## Cs4In2S5 (P-1, no. 2), K dopant on a Cs site (K_Cs) (4-fold site), 1-in-16 replacement
hybrid DFT (HSE06) results
computed maximum gap around the Fermi energy: 3.275 eV
computed ε(lowest unoccupied) − ε(highest occupied): 3.275 eV

## TiO2-II (Pbcn, no. 60)
hybrid DFT (HSE06) results
computed maximum gap around the Fermi energy: 4.191 eV
computed ε(lowest unoccupied) − ε(highest occupied): 4.191 eV
lab value: TiO2 (Pbcn): band gap = 3.18 eV (powder, nanostructure, valence-loss EELS and UV-VIS diffuse reflectance)

## Y2Sc3InN6 (Pm), neutral In-on-Sc antisite (site 2 of 3), 24-atom cell
optB86b-vdW results
computed maximum gap around the Fermi energy: 0.780 eV
computed ε(lowest unoccupied) − ε(highest occupied): 0.780 eV

## Mg2CdHgSe4 (I-42m), Sb substituting for Mg, 12.5% Sb
BEEF-vdW results
computed maximum gap around the Fermi energy: 0.459 eV
computed ε(lowest unoccupied) − ε(highest occupied): 0.000 eV